- GeRuTe (space group P21/c, no. 14): r2SCAN net magnetization 0.00 Bohr magnetons per atom
- Li4CdB4 (space group P-3m1, no. 164): linear response in r2SCAN electron-phonon coupling strength 0.49
- BaSb2O4 (space group C2/m, no. 12): r2SCAN largest principal effective mass of holes 33.71 m_e, energy separation between the highest and second-highest valence bands at the VBM k-point 0.39 eV, minimum energy separation to the next conduction band for states near the CBM 0.32 eV, smallest separation ΔE_min to the next band for near-edge hole states 0.08 eV, mean effective mass m* of the heavier charge carrier 1.61 m_e, heavier-to-lighter carrier mean effective mass ratio 1.07
- Rb2Ca(TeO3)2 (space group R-3m, no. 166): DD-r2SCANH with spin-orbit coupling DD-r²SCANH Eg(min. direct) − Eg(fundamental) 0.06 eV
- La2YGa2 (space group P4/mbm, no. 127): r2SCAN atomic volume 28.7 A^3/atom
- RhAsSe (space group P213, no. 198): r2SCAN+rVV10 density 8.10 g/cc, energy of cohesion 4.54 eV atom⁻¹ [observed: RhAsSe (pyrite-type derivative): density = 8.16 g/cm³ (298 K, X-ray density)]
- Pb5Bi2O4F8 (space group P-1, no. 2): r2SCAN high-frequency relative permittivity 3.94
- BiWO3 (space group Pm-3m, no. 221): r2SCAN ΔHf -1.23 eV atom⁻¹
- Tl2HfF6 (space group R3m, no. 160): r2SCAN energy above the convex hull of competing phases 66 meV atom⁻¹
- Zr2In2Pb5C (space group P-3m1, no. 164): r2SCAN net magnetization 0.00 Bohr magnetons per atom
- AgO (space group C2/c): r2SCAN+rVV10 net magnetization 0.00 Bohr magnetons per atom
- LaB3N4 (space group P-62c): r2SCAN (remark: without LO-TO splitting) maximum zone-center phonon frequency (no LO-TO splitting) 1203 1/cm
- LiMgGe (space group Pmmn, no. 59): PBEsol density 3.34 g/cc, density of states at the Fermi level 0.15 per eV per atom
- LiTh3AsO5 (space group P4/nmm): HSE06 calculated minimum direct band gap 1.60 eV
- bromargyrite (AgBr): vdW-DF-cx atomic volume 23.2 A^3/atom [observed: volume = 24.04 Å³/atom (diffraction)]
- MgZrN2 (space group R-3m, no. 166): r2SCAN high-frequency relative permittivity 7.69, min. optical phonon freq. (Γ point) 164 1/cm, highest zone-centre phonon wavenumber with the longitudinal-optical (LO) correction 676 1/cm
- KF3 (space group Pnnm): r2SCAN+rVV10 atomic volume 16.2 A^3/atom
- KInH3 (space group Pm-3m, no. 221): PBEsol density 3.55 g/cc, density of states at the Fermi level 0.13 per eV per atom
- NaSCN (space group Pnma, no. 62): r2SCAN atomic volume 18.8 A^3/atom [observed: volume = 19.36 Å³/atom (diffraction)]
- ReTc3 (space group Pm-3m): PBEsol with the coupling to phonons γ 22.00 mJ/(mol K²)
- CuNb2Se4 (space group P3m1, no. 156): isotropic Eliashberg theory in r2SCAN Tc (isotropic Migdal–Eliashberg) 7.6 K
- PdBr2 (space group Pnnm), temperature: 600: a constant relaxation time in r2SCAN with spin-orbit coupling intrinsic (undoped) thermoelectric power at 600 K -110 μV K⁻¹
- HgCd2PoSe2 (space group Imm2, no. 44): r2SCAN atomic volume 32.0 A^3/atom
- Na2LiBi (space group R3m): r2SCAN+rVV10 net magnetization 0.00 Bohr magnetons per atom